Simulation summary

HSE06 run on orthorhombic CuPtAsS2 (Cmc21) finished: volume = 17.5 Å³/atom; vs measured: volume 17.45 Å³/atom (diffraction)
GFN1-xTB (tight binding) run on cubic BP (Fm-3m) finished: volume = 10.6 Å³/atom; vs measured: BP (F-43m): volume 11.77 Å³/atom (diffraction)